First-principles data

CsFeGeO₄ (#173) by r2SCAN+U+rVV10 -> mean atomic volume 17.8 Å3/atom
NiRhO₄ (#10) by r2SCAN meta-GGA -> mean atomic volume 9.5 Å3/atom
ZrGe₂ (zirconium digermanide) (#63) by r2SCAN meta-GGA -> mean atomic volume 18.3 Å3/atom [experimental value: volume 17.78 Å³/atom (diffraction)]
Rb₂AuSb (#63) by r2SCAN meta-GGA -> mean atomic volume 38.0 Å3/atom